Compound & Symmetry & Case & Method & Volume [Å³/atom] & experimental value \\
\hline
In3Al2P3As2 & Cm & -0.75% biaxial strain in the (001) plane & PBEsol & 24.0 & - \\
Co2NiSi6 & C2/m & ordered variant in Immm & PBEsol & 12.6 & - \\
AuCuSb & P4/nmm & - & PBE & 19.7 & - \\
ZrWC & P3m1 & - & PET-OMAD-S (machine-learned potential) & 14.1 & - \\
GeBi2Te4 & I-4m2 & - & PBE & 34.8 & GeBi2Te4 (R-3m): volume 29.61 Å³/atom (diffraction) \\
CO2 & P6222 & - & MACE-MPA-0 (machine-learned potential) & 8.6 & CO2 (Pa-3): volume 14.82 Å³/atom (150 K, diffraction) \\
Co3NiCu4 & C2 & -1% biaxial strain in the (100) plane & MACE-MPA-0 (machine-learned potential) & 11.3 & - \\
CuAl & Pm-3m & - & PET-MAD-S 1.6 (machine-learned potential) & 12.9 & CuAl (C2/m): volume 14.03 Å³/atom (diffraction) \\
ordered LiCl0.5Br0.5 & Amm2 & - & PET-OMat-S (machine-learned potential) & 20.7 & - \\
ordered Mg0.4Cd0.2Zn0.4O & R3m & - & PBE & 13.2 & - \\
WReO6 & P4/mmm & - & PBE & 13.7 & - \\
MgZnO2 & P3m1 & P3m1 order with 33% unlike pairs & PBE & 12.3 & - \\
Ta3V3B8 & Cm & -1.2% biaxial strain in the (001) plane & r²SCAN & 9.3 & - \\
Ge2ZrNbO6 & Pmm2 & - & PET-OMat-S (machine-learned potential) & 14.2 & - \\
Pb5C4Ge & R3m & pressurized to 1 GPa & PW91 & 22.1 & - \\
InAlS3 & Cm & - & revPBE+D3(BJ) & 19.8 & - \\
Cu2NiSn & Pm & +0.5% axial strain in the [100] direction & MACE-MPA-0 (machine-learned potential) & 13.9 & unstrained Cu2NiSn (Fm-3m): volume 13.26 Å³/atom (diffraction) \\
TiRuP & P-62m & pressurized to 2 GPa & PW91 & 13.8 & - \\
Au5Ga & R32 & (11-20)-plane biaxial strain: -1% & MACE-MPA-0 (machine-learned potential) & 17.9 & - \\
TiWO5 & Amm2 & +0.8% axial strain in the [010] direction & LDA & 12.7 & - \\
ordered In0.4Ga0.6As & C2 & -2.4% axial strain in the [100] direction & SevenNet-l3i5 (machine-learned potential) & 25.8 & - \\
xenotime-type ScPO4 & - & +1.5% axial strain in the [110] direction & PET-MAD-S 1.6 (machine-learned potential) & 10.6 & unstrained ScPO4 (I41/amd): volume 10.50 Å³/atom (diffraction) \\
AuCoSn2 & P3m1 & +0.5% biaxial strain in the (0001) plane & r²SCAN & 19.5 & - \\
ZnGeO2 & Cmc21 & - & SevenNet-l3i5 (machine-learned potential) & 12.2 & - \\